First-principles data

Task: estimate the hybrid DFT (HSE06) result for ReTeS (F-43m).
Answer: computed least direct gap 1.17 eV and computed band gap with spin-orbit coupling 0.46 eV

Q: What does a calculation of effective masses (r2SCAN on HSE06+D3's structure, without spin-orbit coupling) give for rhombohedral Cd₂P₂Se₆ (cadmium phosphorus triselenide) (R3̄)?
A: The hole mass in the lightest direction is 0.71 mₑ, the hole mass in the heaviest direction is 36.51 mₑ, the holes' distance to the next band at their edge is 0.41 eV, the electrons' least distance to the next band, among the states near their edge is 0.80 eV, the holes' least distance to the next band, among the states near their edge is 0.16 eV and the distance from the electrons' edge to the other spin's is 0.00 eV.

Q: What does hybrid DFT (HSE06) give for anti-CdCl2-type dicesium oxide (R3̄m)?
A: The computed band gap is 2.27 eV.
When Cs2O (R-3m) is measured, the band gap is 2.0 eV (approximate).

Task: estimate the r2SCAN+rVV10 result for tetragonal thorium diarsenide.
Answer: volume 23.9 Å³ per atom
Measurements on it find a volume of 23.86 Å³/atom (diffraction).

Task: estimate the PBEsol, harmonic result for Hf6Sn2B (P-62m) (element: Sn).
Answer: root-mean-square displacement of Sn along one axis at 298 K by PBEsol 0.066 Å

Task: estimate the DFT (r2SCAN) result for Pd5InP (P4/mmm).
Answer: plasma energy in r2SCAN 3.42 eV, resistivity at 300 K of a square wire 8 nm wide in r2SCAN 34.6 μΩ cm, phonon-limited resistivity at 77 K by Ziman's formula in r2SCAN 2.14 μΩ cm, rise of the phonon-limited resistivity with temperature at 300 K in r2SCAN 0.36 % per K, Drude lifetime of the electrons at 300 K in r2SCAN 33.2 fs and ratio of the highest to the lowest resistivity by direction in r2SCAN 1.59

Task: estimate the DFT (PBEsol) result for Ni2SiP3 (P21).
Answer: volume 13.4 Å³ per atom

Task: estimate the r2SCAN+rVV10 result for TaMoSe (P4/nmm).
Answer: net magnetic moment 0.00 μB per atom

Q: What does hybrid DFT (HSE06) give for Hg2Si2O5 (C2)?
A: The formation energy is -2.02 eV per atom.

Task: estimate the DFT (r2SCAN) result for Zr4PdCd (P4/mmm).
Answer: phonon-limited resistivity at 300 K along the best direction 53.05 μΩ cm

Task: estimate the harmonic phonons (r2SCAN, with PBEsol's Born charges) result for cubic GdIrH₆ (F4̄3m) (element: H).
Answer: root-mean-square displacement of H along one axis at 0 K by r2SCAN 0.1414 Å and root-mean-square displacement of H along one axis at 298 K by r2SCAN 0.168 Å

Task: estimate the r2SCAN+U result for rhombohedral Pb₂NiMnO₆ (R3).
Answer: net magnetic moment 0.50 μB per atom

Q: What does hybrid DFT (HSE06) give for rhombohedral GeSb₂Te₄ (GST-124) (R3m)?
A: The computed band gap is 0.43 eV.

Task: estimate the DFT (r2SCAN) result for Sc3P (Pnma) (wavelength: 633, thickness: 10).
Answer: chroma C* 9, share of sunlight that a flat surface absorbs 50 %, transmittance of daylight through a film 10 nm thick 38 %, width of the hyperbolic range of photon energy 0.00 eV and contrast of the reflectance between polarisations at 633 nm 13 points

Task: estimate the DFT (r2SCAN) result for tetragonal HfNb₂H₄ (I4₁/a).
Answer: volume 9.6 Å³ per atom

Q: What does DFT (r2SCAN) give for cubic Mg₃In (Fm3̄m)?
A: The density is 3.50 g/cm³, the cohesive energy is 1.94 eV/atom and the states at Fermi level is 0.344 per eV per atom.

Task: estimate the hybrid DFT (HSE06) result for cubic PoO₂ (polonium(IV) oxide) (Fm3̄m).
Answer: volume 13.3 Å³ per atom
In experiments on it, the volume is 14.93 Å³/atom (diffraction).

Q: What does DFT (r2SCAN) give for orthorhombic BaIrIn₄ (Pmma)?
A: The width of the hyperbolic range of photon energy is 0.00 eV, the chroma C* is 4, the lightness L* is 81, the redness a* is 0.00, the yellowness b* is 4 and the least plasma energy over polarisations is 2.76 eV.

Q: What does r2SCAN+rVV10 give for orthorhombic Lu₂PtCO₂ (Immm)?
A: The least plasma energy over polarisations is 0.57 eV, the share of sunlight that a flat surface absorbs is 57 %, the plasmonic quality −ε1/ε2 at 633 nm is 0.22, the reflectance at 633 nm is 47 % and the contrast of the reflectance between polarisations at 633 nm is 72 points.

Q: What does DFT (PBEsol) give for hexagonal Tc₃Al (P6₃/mmc)?
A: The formation energy is -0.09 eV per atom.

Task: estimate the DFT (PBEsol) result for HoVO4 (I41/a).
Answer: static dielectric constant 16.3
When HoVO4 (I41/amd) is measured, the static permittivity is 13.3 (polycrystal, microwave dielectric measurement).

Q: What does DFT (r2SCAN) give for tetragonal Nb₂InSb₃ (P4̄m2)?
A: The net magnetic moment is 0.00 μB per atom.

Q: What does phonons alone in r2SCAN, at 300 K give for BaPtZn2 (Cmcm)?
A: The mean free path of electrons at 300 K in r2SCAN is 6.4 nm.

Task: estimate the DFT (r2SCAN) result for hexagonal Lu₃Y₂Ge₃ (P6₃/mcm).
Answer: spin polarisation of the current, negative for the minority spin 0.0 %, lowest plasma frequency of any direction 1.67 eV, highest plasma frequency of any direction 1.85 eV, resistivity times mean free path 43.2 10⁻¹⁶ Ω m², resistivity times mean free path, along the best axis 33.7 10⁻¹⁶ Ω m² and resistivity times mean free path, along the worst axis 50.2 10⁻¹⁶ Ω m²

Task: estimate the hybrid DFT (HSE06) result for triclinic K₂Au₂SnS₄ (P1̄).
Answer: computed band gap 2.67 eV
As measured, it has a band gap of 2.75 eV (triclinic).

Task: estimate the r2SCAN+rVV10 result for trigonal SrMg₂P₂ (P3̄m1).
Answer: net magnetic moment 0.00 μB per atom

Q: What does r2SCAN+D4 give for β-copper monoiodide (P3̄m1)?
A: The density is 5.96 g/cm³ and the energy above competing phases is 18 meV/atom.
As measured, CuI (marshite, F-43m) has a density of 5.71 g/cm³ (X-ray density).

Task: estimate the DFT (r2SCAN) result for tetragonal Na₂TiSi₄O₁₁ (I4).
Answer: largest coupling of a longitudinal thickness vibration 4.5 %, largest longitudinal piezoelectric strain coefficient 4.6 pC/N, largest longitudinal piezoelectric stress coefficient 0.61 C/m², largest transverse coefficient e31,f of a clamped film 0.20 C/m², largest longitudinal piezoelectric voltage coefficient 75.0 mV m/N and largest harvesting figure e31,f²/ε 0.7 GPa

Task: estimate the HSE06 with spin-orbit coupling result for SnTe (R-3m).
Answer: band gap by HSE06 with spin-orbit coupling 0.00 eV, inversion energy by HSE06 (negative if inverted) -0.40 eV and topological band gap by HSE06 0.00 eV

Task: estimate the r2SCAN+rVV10 result for chalcopyrite CuGaTe2 (I-42d).
Answer: volume 26.9 Å³ per atom

Q: What does DFT (r2SCAN) give for MgTa2O3N2 (Cmcm)?
A: The formation energy is -2.34 eV per atom.

Task: estimate the DFT (r2SCAN) result for trigonal Pt₂In₃ (P3̄m1).
Answer: volume 20.1 Å³ per atom